Relaxed structures from a DFT study of Be on Ta's site in LiTaO3 (R3c)

They can include metastable forms and reference structures, such as a clean host or a free molecule. Learned potentials proposed many of the starting structures, and made any amorphous part.

A periodic cell (1 Be, 16 Li, 48 O and 15 Ta atoms, charge -1), relaxed in DD-RSH-CAM with forces of up to 0.25 eV/Å left:
80
Lattice="5.1374 -8.8982 0 -5.1374 -8.8982 0 -5.1374 -2.9661 -9.201" pbc="T T T"
Li -2.634 -16.354 -9.174
Li -5.184 -11.892 -9.174
Li -2.555 -7.446 -9.19
Li -0.105 -11.949 -8.715
Ta -5.19 -6.086 -8.556
Ta -5.151 -14.838 -8.475
Ta -2.639 -10.355 -8.529
Ta -7.808 -10.423 -8.393
O -1.699 -11.649 -7.763
O -4.564 -13.278 -7.553
O -4.136 -16.094 -7.469
O -6.775 -15.062 -7.525
O -1.623 -15.079 -7.5
O -6.705 -11.677 -7.455
O -4.257 -10.575 -7.518
O -7.14 -8.867 -7.483
O -1.967 -8.832 -7.538
O -4.152 -7.284 -7.502
O -4.18 -19.624 -7.367
O -4.632 -4.528 -7.362
Li -2.148 -13.186 -6.88
Li -5.174 -8.941 -6.855
Li -0.124 -9.118 -6.838
Li -2.697 -4.389 -6.778
Ta -2.573 -16.303 -6.169
O -0.202 -13.041 -6.183
Ta -5.111 -11.892 -6.21
Ta -2.567 -7.427 -6.199
Be 0.476 -11.524 -5.923
O -3.389 -12.119 -5.26
O -3.119 -5.859 -5.25
O -3.056 -14.717 -5.191
O -6.052 -13.162 -5.167
O -5.677 -10.356 -5.198
O -0.461 -10.408 -5.166
O -3.553 -8.705 -5.187
O -6.059 -7.65 -5.228
O -0.954 -7.708 -5.227
O -3.541 -17.552 -5.135
O -3.332 -3.068 -5.138
Li -5.037 -5.833 -4.871
Li -2.42 -10.479 -4.753
Li -7.621 -10.345 -4.539
Li -0.2 -6.045 -4.521
Ta -0.018 -9.025 -3.929
Ta -5.122 -8.898 -3.879
Ta -2.594 -4.321 -3.919
Ta -2.792 -13.332 -3.776
O -1.549 -14.53 -3.001
O 0.938 -13.543 -2.951
O -1.615 -18.032 -2.926
O -1.984 -11.826 -2.937
O -4.155 -10.188 -2.864
O 1.016 -10.205 -2.872
O -1.636 -9.145 -2.89
O -4.512 -7.363 -2.915
O 0.561 -7.34 -2.947
O -1.585 -5.74 -2.914
O -4.318 -13.479 -2.841
O -1.919 -2.914 -2.833
Li -0.03 -11.878 -2.268
Li -2.604 -7.393 -2.335
Li 2.509 -7.424 -2.271
Li -0.085 -2.884 -2.243
Ta -0.012 -14.825 -1.627
Ta -2.593 -10.355 -1.574
Ta -0.115 -6.068 -1.601
Ta 2.561 -10.357 -1.543
O -1.12 -16.018 -0.725
O 1.862 -8.802 -0.718
O 1.549 -6.089 -0.689
O -0.586 -13.273 -0.642
O -3.607 -11.666 -0.559
O 1.56 -11.653 -0.579
O -0.971 -10.621 -0.619
O -1.069 -7.288 -0.581
O -3.581 -6.2 -0.559
O -0.711 -4.465 -0.573
O -0.956 -1.726 -0.571
O -3.201 -8.893 -0.543

A periodic cell (1 Be, 16 Li, 48 O and 15 Ta atoms, charge -2, net moment 1 μB), relaxed in DD-RSH-CAM with forces of up to 0.13 eV/Å left:
80
Lattice="5.1374 -8.8982 0 -5.1374 -8.8982 0 -5.1374 -2.9661 -9.201" pbc="T T T"
Li -0.012 -11.799 -8.655
Ta -5.182 -6.111 -8.617
Ta -5.136 -14.813 -8.496
Ta -2.586 -10.43 -8.499
Ta -7.731 -10.336 -8.491
O -4.315 -4.47 -7.759
O -4.169 -19.367 -7.671
O -1.653 -11.708 -7.666
O -4.023 -16.028 -7.559
O -4.593 -13.27 -7.551
O -7.041 -8.782 -7.553
O -4.12 -7.284 -7.555
O -6.735 -15.134 -7.539
O -6.721 -11.62 -7.486
O -4.249 -10.594 -7.542
O -1.976 -8.9 -7.497
O -1.505 -14.982 -7.443
Li -5.139 -8.921 -6.902
Li -0.197 -9.416 -6.765
Li -2.131 -13.22 -6.741
Li -2.75 -4.131 -6.696
Ta -2.578 -16.319 -6.199
Ta -5.131 -11.864 -6.218
Ta -2.559 -7.417 -6.213
O -3.566 -17.599 -5.229
O -3.135 -14.77 -5.226
O -6.19 -13.119 -5.243
O -3.518 -12.079 -5.226
Be 0.007 -11.87 -5.19
O -5.75 -10.33 -5.223
O -3.581 -8.715 -5.227
O -0.958 -7.691 -5.219
O -6.073 -7.638 -5.218
O -3.187 -5.896 -5.249
O -0.961 -13.078 -5.097
O -0.575 -10.419 -5.092
O -3.597 -3.2 -5.109
Li -0.004 -14.77 -4.673
Li -2.533 -10.426 -4.698
Li -2.62 -1.535 -4.699
Li -0.011 -5.902 -4.563
Ta -2.509 -13.336 -3.909
Ta -0.027 -8.98 -3.924
Ta -5.138 -8.89 -3.91
Ta -2.617 -4.409 -3.905
O -4.202 -13.554 -2.966
O 0.645 -7.37 -2.972
O -1.546 -5.744 -2.98
O -1.61 -18.022 -2.919
O -1.567 -14.647 -2.899
O 0.932 -13.57 -2.905
O -1.964 -11.813 -2.89
O -4.126 -10.184 -2.923
O 1.021 -10.196 -2.915
O -1.62 -9.103 -2.89
O -4.52 -7.369 -2.935
O -1.936 -2.927 -2.912
Li -5.137 -11.893 -2.434
Li -2.541 -7.362 -2.263
Li 2.569 -7.417 -2.273
Li -0.004 -11.871 -2.169
Ta 0.039 -6.01 -1.695
Ta -0.005 -14.857 -1.598
Ta -2.584 -10.354 -1.595
Ta 2.588 -10.364 -1.598
O 1.541 -11.66 -0.651
O 1.909 -8.828 -0.703
O -0.982 -7.228 -0.687
O -3.464 -6.129 -0.707
O 1.624 -6.12 -0.678
O -0.662 -4.445 -0.673
O -1.034 -16.09 -0.632
O -0.587 -13.302 -0.632
O -3.581 -11.672 -0.617
O -0.948 -10.618 -0.633
O -3.133 -8.839 -0.625
O -0.974 -1.767 -0.615
Li 2.479 -13.378 -0.091
Li -2.519 -13.407 -0.011
Li -0.043 -8.875 -0.014

A periodic cell (16 Li, 48 O and 16 Ta atoms), relaxed in HSE06 with forces of up to 0.12 eV/Å left:
80
Lattice="5.1374 -8.8982 0 -5.1374 -8.8982 0 -5.1374 -2.9661 -9.201" pbc="T T T"
Li -7.695 -16.316 -9.199
Li -2.57 -16.315 -9.199
Ta -5.139 -14.836 -8.506
Ta -7.705 -10.383 -8.501
Ta -2.576 -10.384 -8.502
Ta -5.138 -5.939 -8.5
O -4.207 -19.495 -7.544
O -4.126 -16.132 -7.532
O -6.771 -15.053 -7.538
O -1.632 -15.044 -7.534
O -4.513 -13.297 -7.543
O -6.704 -11.686 -7.528
O -1.565 -11.691 -7.536
O -4.204 -10.601 -7.537
O -1.938 -8.854 -7.54
O -7.078 -8.849 -7.539
O -4.13 -7.237 -7.529
O -4.503 -4.4 -7.546
Li -2.565 -13.35 -6.902
Li -5.14 -8.904 -6.893
Li -0.002 -8.909 -6.905
Li -2.578 -4.451 -6.902
Ta -2.569 -16.323 -6.198
Ta -5.131 -11.873 -6.199
Ta 0 -11.871 -6.207
Ta -2.567 -7.418 -6.2
O -3.571 -17.623 -5.233
O -3.189 -14.783 -5.242
O -6.142 -13.17 -5.234
O -0.999 -13.174 -5.235
O -3.499 -12.081 -5.234
O -5.757 -10.332 -5.244
O -0.626 -10.337 -5.244
O -3.572 -8.722 -5.234
O -6.069 -7.633 -5.234
O -0.933 -7.635 -5.236
O -3.191 -5.884 -5.241
O -3.503 -3.178 -5.236
Li -7.695 -10.384 -4.6
Li -2.567 -10.384 -4.602
Li -5.13 -5.941 -4.596
Li 0.004 -5.935 -4.591
Ta -2.566 -13.352 -3.899
Ta -5.139 -8.903 -3.901
Ta -0.004 -8.905 -3.897
Ta -2.574 -4.449 -3.899
O -1.637 -18.017 -2.942
O -1.562 -14.655 -2.929
O -4.2 -13.567 -2.937
O 0.93 -13.561 -2.938
O -1.934 -11.817 -2.941
O -4.129 -10.205 -2.933
O 1.003 -10.209 -2.93
O -1.636 -9.117 -2.937
O -4.508 -7.365 -2.943
O 0.624 -7.368 -2.94
O -1.562 -5.749 -2.931
O -1.939 -2.917 -2.942
Li -0.004 -11.866 -2.358
Li -2.558 -16.327 -2.306
Li -5.137 -11.854 -2.3
Li -2.583 -7.426 -2.303
Ta 0.002 -14.836 -1.598
Ta -2.565 -10.388 -1.598
Ta 2.569 -10.39 -1.599
Ta 0.001 -5.938 -1.6
O -1.005 -16.139 -0.635
O -0.624 -13.304 -0.634
O -3.569 -11.689 -0.636
O 1.571 -11.69 -0.626
O -0.932 -10.597 -0.63
O 1.946 -8.852 -0.646
O -3.19 -8.848 -0.643
O -1.002 -7.238 -0.628
O -3.502 -6.146 -0.637
O 1.635 -6.147 -0.628
O -0.622 -4.403 -0.636
O -0.929 -1.702 -0.637
Li -5.13 -8.905 0.001
Li 0.006 -8.909 0

A periodic cell (16 Li, 48 O and 16 Ta atoms), relaxed in DD-RSH-CAM with forces of up to 0.15 eV/Å left:
80
Lattice="5.1374 -8.8982 0 -5.1374 -8.8982 0 -5.1374 -2.9661 -9.201" pbc="T T T"
Li -2.572 -16.316 -9.196
Li -5.137 -11.879 -9.197
Li -2.559 -7.423 -9.193
Ta -5.141 -14.837 -8.509
Ta -7.712 -10.384 -8.497
Ta -2.573 -10.391 -8.499
Ta -5.137 -5.934 -8.495
O -4.201 -19.506 -7.533
O -4.119 -16.113 -7.525
O -6.759 -15.071 -7.53
O -1.618 -15.059 -7.526
O -4.537 -13.302 -7.535
O -6.701 -11.668 -7.521
O -1.561 -11.682 -7.527
O -4.196 -10.62 -7.531
O -7.097 -8.851 -7.533
O -1.959 -8.862 -7.531
O -4.121 -7.223 -7.524
O -4.516 -4.404 -7.535
Li -2.569 -13.354 -6.9
Li -5.14 -8.907 -6.907
Li -0.001 -8.905 -6.901
Li -2.575 -4.454 -6.899
Ta -2.57 -16.325 -6.199
Ta -5.131 -11.873 -6.199
Ta -0.002 -11.87 -6.201
Ta -2.57 -7.419 -6.2
O -3.581 -17.603 -5.226
O -3.171 -14.785 -5.24
O -6.153 -13.153 -5.232
O -1.008 -13.156 -5.226
O -3.514 -12.099 -5.226
O -5.741 -10.336 -5.235
O -0.609 -10.34 -5.234
O -3.58 -8.706 -5.224
O -0.945 -7.652 -5.233
O -6.083 -7.647 -5.223
O -3.171 -5.888 -5.232
O -3.515 -3.195 -5.226
Li -5.137 -14.833 -4.613
Li -7.693 -10.383 -4.595
Li -2.573 -10.382 -4.596
Li -5.134 -5.947 -4.589
Ta -2.568 -13.357 -3.899
Ta -5.14 -8.905 -3.903
Ta -0.007 -8.902 -3.897
Ta -2.571 -4.449 -3.899
O -1.626 -18.031 -2.932
O -1.553 -14.641 -2.926
O -4.187 -13.586 -2.928
O 0.939 -13.577 -2.932
O -1.953 -11.821 -2.936
O -4.126 -10.191 -2.923
O 1.008 -10.193 -2.924
O -1.63 -9.133 -2.931
O -4.526 -7.373 -2.931
O 0.602 -7.374 -2.932
O -1.554 -5.73 -2.922
O -1.959 -2.919 -2.935
Li -0.006 -11.861 -2.37
Li -2.553 -16.333 -2.302
Li -5.138 -11.85 -2.296
Li -2.59 -7.43 -2.299
Ta 0.001 -14.835 -1.596
Ta -2.566 -10.391 -1.598
Ta 2.566 -10.391 -1.598
Ta -0.001 -5.937 -1.597
O -1.013 -16.125 -0.629
O -0.612 -13.311 -0.623
O -3.576 -11.67 -0.629
O 1.564 -11.676 -0.619
O -0.942 -10.612 -0.626
O -3.174 -8.853 -0.637
O 1.966 -8.859 -0.638
O -1.017 -7.22 -0.621
O -3.517 -6.162 -0.63
O 1.623 -6.169 -0.621
O -0.601 -4.403 -0.629
O -0.94 -1.717 -0.631
Li -5.132 -8.907 -0.044

A periodic cell (1 Be, 16 Li, 48 O and 15 Ta atoms, charge +2, net moment 1 μB), relaxed in HSE06 with forces of up to 0.31 eV/Å left:
80
Lattice="5.1374 -8.8982 0 -5.1374 -8.8982 0 -5.1374 -2.9661 -9.201" pbc="T T T"
Li -7.669 -16.308 -9.165
Li -5.115 -11.865 -9.143
Li -7.682 -7.434 -9.135
Ta -5.101 -14.828 -8.466
Ta -5.108 -5.881 -8.45
Ta -7.751 -10.402 -8.449
Ta -2.505 -10.439 -8.45
O -1.488 -11.739 -7.586
O -4.213 -19.52 -7.489
O -4.113 -16.117 -7.453
O -6.723 -15.082 -7.466
O -1.603 -15.021 -7.469
O -6.726 -11.701 -7.472
O -4.16 -10.649 -7.483
O -7.087 -8.857 -7.483
O -1.904 -8.896 -7.463
O -4.102 -7.217 -7.48
O -4.454 -4.377 -7.537
O -4.513 -13.333 -7.434
Be 0.041 -11.881 -7.447
Li -7.697 -13.409 -7
Li -5.068 -17.822 -6.942
Li -5.12 -8.914 -6.944
Li -2.481 -13.284 -6.848
Ta -2.512 -16.32 -6.187
Ta -5.161 -11.833 -6.176
Ta -2.567 -7.454 -6.196
O -3.583 -17.609 -5.191
Li -5.1 -14.829 -5.25
O -3.111 -14.739 -5.197
O -6.241 -13.148 -5.206
O -5.782 -10.309 -5.211
O -3.553 -8.746 -5.199
O -0.91 -7.718 -5.192
O -6.039 -7.596 -5.184
O -3.153 -5.861 -5.203
O -0.935 -12.986 -5.124
O -3.583 -12.112 -5.121
O -0.796 -10.744 -5.056
O -0.159 -11.869 -5.015
Li -5.073 -5.858 -4.551
Li -2.72 -10.461 -4.468
Li -2.485 -19.084 -4.418
Ta -5.104 -8.873 -3.911
Ta -2.718 -13.375 -3.768
Ta 0.084 -8.758 -3.778
Ta -2.423 -4.664 -3.754
O 0.956 -13.587 -2.972
O 1.046 -10.219 -2.963
O -2.001 -2.968 -2.986
O -1.58 -18.035 -2.878
O -1.564 -14.618 -2.902
O -1.965 -11.838 -2.879
O -4.119 -10.158 -2.864
O -1.563 -9.146 -2.909
O -4.5 -7.396 -2.858
O -4.284 -13.544 -2.805
O 0.73 -7.367 -2.796
O -1.548 -5.911 -2.786
Li 0.031 -11.89 -2.295
Li -2.461 -16.312 -2.214
Li -2.57 -7.533 -2.184
Li -0.035 -2.915 -2.246
Ta 0.02 -14.792 -1.572
Ta -2.511 -10.415 -1.558
Ta 2.543 -10.415 -1.579
Ta 0.039 -5.944 -1.401
Li -5.122 -8.912 -1.028
O -1.004 -16.129 -0.658
O -0.916 -1.758 -0.682
O -0.613 -13.285 -0.604
O -3.54 -11.689 -0.581
O 1.578 -11.722 -0.601
O -0.897 -10.585 -0.568
O 1.956 -8.882 -0.614
O -3.163 -8.836 -0.65
O -3.498 -6.134 -0.582
O -0.963 -7.27 -0.519
O 1.685 -6.128 -0.529
O -0.639 -4.429 -0.528

A periodic cell (1 Be, 16 Li, 48 O and 15 Ta atoms, charge -2, net moment 1 μB), relaxed in HSE06:
80
Lattice="5.1374 -8.8982 0 -5.1374 -8.8982 0 -5.1374 -2.9661 -9.201" pbc="T T T"
Li -7.664 -16.357 -9.184
Li -5.165 -11.847 -9.197
Li -0.001 -11.82 -8.696
Ta -5.187 -6.107 -8.593
Ta -5.137 -14.814 -8.486
Ta -2.577 -10.43 -8.483
Ta -7.727 -10.338 -8.476
O -4.306 -4.488 -7.768
O -4.159 -19.401 -7.632
O -4.042 -16.058 -7.552
O -1.62 -11.695 -7.634
O -6.752 -15.099 -7.53
O -4.55 -13.275 -7.542
O -6.71 -11.646 -7.499
O -4.244 -10.584 -7.533
O -1.956 -8.881 -7.51
O -7.029 -8.781 -7.548
O -4.136 -7.304 -7.544
O -1.535 -14.965 -7.442
Li -5.138 -8.923 -6.886
Li -0.223 -9.431 -6.766
Li -2.139 -13.227 -6.733
Li -2.756 -4.125 -6.711
Ta -2.586 -16.319 -6.187
Ta -5.129 -11.868 -6.207
Ta -2.559 -7.415 -6.204
O -3.549 -17.618 -5.213
O -3.166 -14.774 -5.218
O -6.176 -13.144 -5.241
O -3.513 -12.062 -5.213
Be 0.001 -11.869 -5.242
O -5.767 -10.329 -5.223
O -3.567 -8.733 -5.22
O -0.942 -7.667 -5.22
O -6.064 -7.621 -5.215
O -3.212 -5.907 -5.238
O -0.971 -13.086 -5.123
O -0.581 -10.413 -5.112
O -3.595 -3.21 -5.145
Li -0.01 -14.77 -4.668
Li -2.529 -10.422 -4.673
Li -2.621 -1.542 -4.682
Li -0.013 -5.907 -4.557
Ta -2.506 -13.333 -3.902
Ta -0.026 -8.978 -3.923
Ta -5.137 -8.891 -3.906
Ta -2.622 -4.41 -3.906
O -4.207 -13.539 -2.96
O 0.653 -7.372 -2.973
O -1.56 -5.755 -2.98
O -1.623 -18.003 -2.914
O -1.568 -14.663 -2.904
O 0.923 -13.555 -2.902
O -1.95 -11.813 -2.877
O -4.139 -10.202 -2.911
O 1.007 -10.207 -2.907
O -1.638 -9.097 -2.898
O -4.501 -7.369 -2.929
O -1.933 -2.915 -2.925
Li -5.142 -11.885 -2.416
Li -2.546 -7.365 -2.256
Li 2.565 -7.419 -2.266
Li -0.004 -11.868 -2.163
Ta 0.039 -6.003 -1.685
Ta -0.003 -14.857 -1.587
Ta 2.588 -10.364 -1.59
Ta -2.585 -10.343 -1.585
O 1.898 -8.83 -0.685
O -0.975 -7.241 -0.683
O -3.464 -6.119 -0.686
O 1.635 -6.112 -0.675
O -0.677 -4.436 -0.678
O -1.018 -16.119 -0.63
O -0.607 -13.301 -0.625
O -3.568 -11.678 -0.59
O 1.549 -11.675 -0.645
O -0.939 -10.594 -0.623
O -3.161 -8.822 -0.635
O -0.96 -1.742 -0.614
Li 2.487 -13.364 -0.063

A periodic cell (1 Be, 16 Li, 48 O and 15 Ta atoms, charge -3), relaxed in HSE06 with forces of up to 0.10 eV/Å left:
80
Lattice="5.1374 -8.8982 0 -5.1374 -8.8982 0 -5.1374 -2.9661 -9.201" pbc="T T T"
Li -0.002 -11.864 -8.597
Ta -5.14 -14.834 -8.495
Ta -7.731 -10.352 -8.495
Ta -2.587 -10.42 -8.492
Ta -5.093 -5.927 -8.495
O -4.163 -19.403 -7.637
O -4.567 -13.282 -7.555
O -1.662 -11.696 -7.631
O -4.445 -4.488 -7.639
O -4.088 -16.092 -7.542
O -6.756 -15.105 -7.548
O -1.596 -15.043 -7.508
O -6.725 -11.656 -7.498
O -4.258 -10.579 -7.545
O -1.951 -8.885 -7.512
O -7.033 -8.813 -7.549
O -4.118 -7.296 -7.542
Li -5.138 -8.902 -6.936
Li -2.039 -13.275 -6.754
Li -0.195 -9.388 -6.757
Li -2.893 -4.046 -6.75
Ta -2.577 -16.314 -6.218
Ta -5.131 -11.881 -6.218
Ta -2.561 -7.41 -6.216
Be 0.004 -11.865 -5.262
O -3.543 -17.619 -5.224
O -3.157 -14.773 -5.24
O -6.164 -13.148 -5.233
O -3.516 -12.055 -5.222
O -5.773 -10.332 -5.233
O -3.566 -8.733 -5.226
O -0.94 -7.666 -5.233
O -6.062 -7.621 -5.226
O -3.205 -5.908 -5.229
O -0.967 -13.091 -5.127
O -0.571 -10.409 -5.127
O -3.586 -3.192 -5.126
Li 0.001 -14.761 -4.684
Li -2.501 -10.418 -4.679
Li 2.513 -10.422 -4.685
Li 0.004 -5.934 -4.512
Ta -2.51 -13.335 -3.919
Ta -0.016 -8.956 -3.918
Ta -5.14 -8.902 -3.921
Ta -2.61 -4.407 -3.914
O -4.203 -13.558 -2.986
O 0.637 -7.371 -2.986
O -1.566 -5.761 -2.981
O -1.627 -18 -2.927
O -1.567 -14.661 -2.912
O 0.93 -13.561 -2.909
O -1.934 -11.811 -2.914
O -4.144 -10.203 -2.924
O 1.011 -10.21 -2.906
O -1.64 -9.105 -2.918
O -4.5 -7.377 -2.933
O -1.925 -2.918 -2.92
Li -2.528 -7.391 -2.271
Li 2.523 -7.398 -2.269
Li 0.005 -3.019 -2.272
Li 0 -11.87 -2.181
Ta 0.006 -14.866 -1.597
Ta -2.592 -10.372 -1.6
Ta 2.594 -10.367 -1.596
Ta 0.002 -5.933 -1.64
O -3.56 -11.741 -0.689
O 1.895 -8.834 -0.693
O -0.978 -7.251 -0.688
O -3.461 -6.113 -0.687
O 1.637 -6.123 -0.69
O -0.647 -4.417 -0.694
O -1.018 -16.112 -0.631
O -0.609 -13.301 -0.645
O 1.562 -11.676 -0.637
O -0.94 -10.609 -0.639
O -3.159 -8.849 -0.64
O -0.944 -1.725 -0.633
Li -2.557 -13.384 -0.023
Li -0.025 -8.891 -0.025
Li -2.536 -4.432 -0.022

A periodic cell (1 Be, 16 Li, 48 O and 15 Ta atoms, charge +1, net moment 2 μB), relaxed in HSE06 with forces of up to 0.14 eV/Å left:
80
Lattice="5.1374 -8.8982 0 -5.1374 -8.8982 0 -5.1374 -2.9661 -9.201" pbc="T T T"
Li -5.144 -11.916 -9.133
Li -2.551 -7.456 -9.143
Li -0.04 -11.945 -9.041
Ta -5.183 -6.124 -8.588
Ta -5.157 -14.84 -8.49
Ta -7.815 -10.4 -8.39
Ta -2.547 -10.413 -8.443
O -4.219 -4.506 -7.895
O -4.274 -19.434 -7.454
O -4.091 -16.072 -7.489
O -6.785 -15.074 -7.531
O -1.563 -14.955 -7.466
O -4.548 -13.288 -7.526
O -4.196 -10.63 -7.483
O -7.096 -8.828 -7.511
O -1.949 -8.845 -7.522
O -4.158 -7.313 -7.526
O -6.754 -11.679 -7.432
O -1.505 -11.645 -7.449
Li -2.592 -13.295 -6.997
Li -7.665 -13.404 -6.906
Li -5.145 -8.949 -6.867
Li -5.134 -17.661 -6.843
Be -0.298 -11.142 -6.493
Ta -2.519 -16.299 -6.173
Ta -5.156 -11.881 -6.177
Ta -2.584 -7.426 -6.176
O 0.318 -12.436 -5.564
O -0.682 -10.162 -5.303
O -3.564 -17.516 -5.177
O -3.028 -14.674 -5.219
O -6.187 -13.173 -5.188
O -3.477 -12.122 -5.209
O -5.762 -10.345 -5.21
O -3.567 -8.73 -5.192
O -6.035 -7.638 -5.211
O -0.948 -7.555 -5.213
O -3.221 -5.865 -5.243
O -3.622 -3.195 -5.186
Li -2.537 -10.423 -4.64
Li -0.006 -6.007 -4.574
Li -2.58 -19.174 -4.542
Li -5.035 -6.07 -4.453
Ta -0.078 -8.979 -3.956
Ta -5.14 -8.933 -3.868
Ta -2.768 -13.343 -3.754
Ta -2.531 -4.579 -3.802
O -1.933 -11.819 -2.964
O 0.986 -10.213 -2.956
O -2.005 -2.958 -2.963
O -1.658 -18.042 -2.931
O -1.574 -14.6 -2.945
O 0.912 -13.606 -2.935
O -4.327 -13.534 -2.858
O -4.149 -10.229 -2.895
O -1.664 -9.114 -2.891
O -4.537 -7.379 -2.919
O 0.611 -7.352 -2.931
O -1.606 -5.865 -2.847
Li -0.012 -11.896 -2.324
Li 2.557 -7.45 -2.314
Li -2.64 -7.478 -2.206
Li -0.1 -2.935 -2.249
Ta -0.026 -14.861 -1.561
Ta -2.577 -10.361 -1.576
Ta 2.533 -10.399 -1.586
Ta -0.006 -6.134 -1.534
O -0.972 -1.791 -0.668
O -1.026 -16.17 -0.624
O -0.635 -13.325 -0.602
O -3.583 -11.731 -0.64
O 1.527 -11.71 -0.632
O -0.954 -10.607 -0.613
O 1.941 -8.886 -0.583
O -3.198 -8.849 -0.598
O -3.527 -6.182 -0.602
O 1.637 -6.173 -0.604
O -0.685 -4.49 -0.637
O -1.01 -7.314 -0.523
Li 2.504 -13.394 -0.013

A periodic cell (1 Be, 16 Li, 48 O and 15 Ta atoms, charge +1), relaxed in HSE06 with forces of up to 0.13 eV/Å left:
80
Lattice="5.1374 -8.8982 0 -5.1374 -8.8982 0 -5.1374 -2.9661 -9.201" pbc="T T T"
Li -5.146 -11.91 -9.129
Li -2.547 -7.451 -9.138
Li -0.038 -11.963 -9.031
Ta -5.186 -6.118 -8.577
Ta -5.158 -14.839 -8.492
Ta -7.811 -10.396 -8.391
Ta -2.553 -10.407 -8.447
O -4.281 -4.486 -7.801
O -4.274 -19.423 -7.467
O -4.09 -16.072 -7.494
O -6.786 -15.076 -7.533
O -1.564 -14.947 -7.453
O -4.547 -13.29 -7.524
O -1.508 -11.635 -7.455
O -4.197 -10.629 -7.485
O -7.097 -8.827 -7.509
O -1.945 -8.843 -7.525
O -4.159 -7.312 -7.52
O -6.75 -11.68 -7.431
Li -2.586 -13.289 -6.992
Li -5.132 -17.659 -6.85
Li -7.669 -13.412 -6.912
Li -5.145 -8.95 -6.863
Be -0.292 -11.14 -6.507
Ta -2.522 -16.299 -6.172
Ta -5.155 -11.88 -6.178
Ta -2.584 -7.435 -6.179
O 0.369 -12.464 -5.648
O -0.67 -10.18 -5.3
O -3.564 -17.518 -5.179
O -3.046 -14.683 -5.211
O -6.169 -13.178 -5.179
O -3.468 -12.123 -5.213
O -5.761 -10.346 -5.21
O -3.563 -8.735 -5.188
O -6.038 -7.64 -5.208
O -0.946 -7.564 -5.214
O -3.207 -5.869 -5.24
O -3.604 -3.197 -5.205
Li -2.532 -10.427 -4.642
Li -0.006 -6.015 -4.586
Li -2.572 -19.17 -4.532
Li -5.026 -6.072 -4.463
Ta -0.075 -8.981 -3.956
Ta -5.138 -8.935 -3.868
Ta -2.773 -13.342 -3.754
Ta -2.53 -4.576 -3.804
O -1.572 -14.599 -2.956
O -1.934 -11.824 -2.96
O 0.992 -10.211 -2.952
O -2 -2.957 -2.962
O -1.656 -18.043 -2.931
O 0.91 -13.599 -2.946
O -4.15 -10.231 -2.889
O -1.662 -9.119 -2.892
O -4.534 -7.378 -2.92
O 0.606 -7.351 -2.932
O -4.33 -13.529 -2.848
O -1.61 -5.865 -2.845
Li -0.009 -11.894 -2.328
Li 2.556 -7.449 -2.322
Li -0.103 -2.925 -2.253
Li -2.642 -7.484 -2.198
Ta -0.03 -14.854 -1.568
Ta -2.576 -10.368 -1.574
Ta 2.53 -10.398 -1.586
Ta -0.01 -6.127 -1.53
O -0.97 -1.785 -0.659
O -1.042 -16.155 -0.638
O -0.635 -13.321 -0.607
O -3.585 -11.716 -0.62
O 1.527 -11.712 -0.636
O -0.953 -10.604 -0.608
O -3.201 -8.855 -0.592
O 1.941 -8.887 -0.582
O -3.529 -6.18 -0.606
O 1.63 -6.165 -0.603
O -0.692 -4.49 -0.625
O -1.015 -7.314 -0.525
Li 2.484 -13.41 -0.026

A periodic cell (1 Be, 16 Li, 48 O and 15 Ta atoms, charge +2, net moment 1 μB), relaxed in DD-RSH-CAM with forces of up to 0.23 eV/Å left:
80
Lattice="5.1374 -8.8982 0 -5.1374 -8.8982 0 -5.1374 -2.9661 -9.201" pbc="T T T"
Li -7.666 -16.306 -9.176
Li -5.116 -11.865 -9.15
Li -7.679 -7.433 -9.144
Ta -5.103 -14.825 -8.467
Ta -7.746 -10.4 -8.453
Ta -2.506 -10.438 -8.452
Ta -5.105 -5.882 -8.455
O -1.474 -11.722 -7.597
O -4.469 -4.37 -7.558
O -4.209 -19.526 -7.513
O -4.105 -16.094 -7.453
O -6.715 -15.092 -7.467
O -1.591 -15.033 -7.473
Be 0.043 -11.877 -7.477
O -6.726 -11.687 -7.47
O -4.146 -10.667 -7.477
O -7.107 -8.855 -7.485
O -1.915 -8.9 -7.461
O -4.093 -7.198 -7.477
O -4.531 -13.331 -7.435
Li -5.059 -17.824 -6.963
Li -7.705 -13.414 -7.029
Li -5.123 -8.915 -6.955
Li -2.479 -13.281 -6.871
Ta -2.512 -16.314 -6.19
Ta -5.168 -11.839 -6.173
Ta -2.559 -7.455 -6.199
O -3.591 -17.59 -5.194
Li -5.09 -14.829 -5.229
O -3.099 -14.744 -5.195
O -6.247 -13.138 -5.203
O -5.767 -10.312 -5.21
O -3.557 -8.732 -5.199
O -0.915 -7.729 -5.191
O -6.05 -7.613 -5.187
O -3.136 -5.875 -5.196
O -0.971 -12.989 -5.107
O -3.607 -12.126 -5.111
O -0.205 -11.882 -4.969
O -0.836 -10.787 -5.015
Li -2.745 -10.479 -4.466
Li -5.061 -5.87 -4.535
Li -2.472 -19.048 -4.411
Ta -5.102 -8.875 -3.917
Ta -2.712 -13.381 -3.767
Ta 0.089 -8.744 -3.772
Ta -2.418 -4.667 -3.753
O 0.966 -13.606 -2.972
O 1.056 -10.2 -2.969
O -2.016 -2.98 -2.974
O -1.572 -18.053 -2.888
O -1.559 -14.607 -2.891
O -1.984 -11.838 -2.878
O -4.108 -10.139 -2.866
O -1.545 -9.151 -2.901
O -4.523 -7.399 -2.858
O -4.263 -13.562 -2.792
O 0.722 -7.366 -2.788
O -1.537 -5.896 -2.781
Li 0.032 -11.893 -2.292
Li -2.448 -16.318 -2.211
Li -2.575 -7.536 -2.185
Li -0.026 -2.906 -2.244
Ta 0.018 -14.795 -1.571
Ta -2.51 -10.411 -1.561
Ta 2.55 -10.415 -1.585
Ta 0.046 -5.939 -1.399
Li -5.118 -8.909 -1.037
O -1.009 -16.119 -0.662
O -3.144 -8.83 -0.657
O -0.919 -1.768 -0.689
O -0.593 -13.284 -0.605
O -3.544 -11.669 -0.582
O 1.569 -11.701 -0.6
O -0.909 -10.595 -0.566
O 1.977 -8.884 -0.615
O -3.504 -6.144 -0.585
O -0.963 -7.25 -0.513
O 1.674 -6.137 -0.519
O -0.62 -4.429 -0.525
